Calculated properties

1. CdZnO2 (space group Cm), ordered, space group Cm, 50% unlike pairs: PBEsol mean atomic volume 13.9 Å3/atom
2. WMoO5 (space group Amm2), (001) in-plane biaxial strain of +2.4%: r2SCAN mean atomic volume 13.6 Å3/atom
3. HfZr2Nb2N5 (space group I4mm), under an applied pressure of 5 GPa: MS2 mean atomic volume 11.1 Å3/atom
4. Zn3Sb2O8 (space group C2/c): MACE-MPA-0 (machine-learned potential) mean atomic volume 15.4 Å3/atom
5. Ga3AlO6 (space group Cm), +1.5% uniaxial strain parallel to [001]: MACE-MPA-0 (machine-learned potential) mean atomic volume 10.7 Å3/atom
6. Sn3GeO8 (space group R-3): rigid-ion Morse (force field) mean atomic volume 10.5 Å3/atom
7. KBaZrNbO6 (space group F-43m): r2SCAN mean atomic volume 13.9 Å3/atom
8. Cd4GeS6 (space group Cc): PBEsol mean atomic volume 23.0 Å3/atom; vs observed: volume = 23.06 Å³/atom (293 K, diffraction)
9. Nb5Te4 (space group I4/m): r2SCAN mean atomic volume 22.1 Å3/atom; vs observed: volume = 21.63 Å³/atom (diffraction)
10. PtSeTe (space group P-3m1), ordered, space group P-3m1, 50% unlike pairs: PBE+D3(BJ) mean atomic volume 21.8 Å3/atom
11. O3-NaScO2, -1.2% uniaxial strain parallel to [0001]: PBE mean atomic volume 11.9 Å3/atom; vs observed: unstrained NaScO2 (R-3m): volume = 11.77 Å³/atom (diffraction)
12. NiAs-type BaO (space group P6_3/mmc), -0.8% uniaxial strain parallel to [1-100]: PBEsol mean atomic volume 19.8 Å3/atom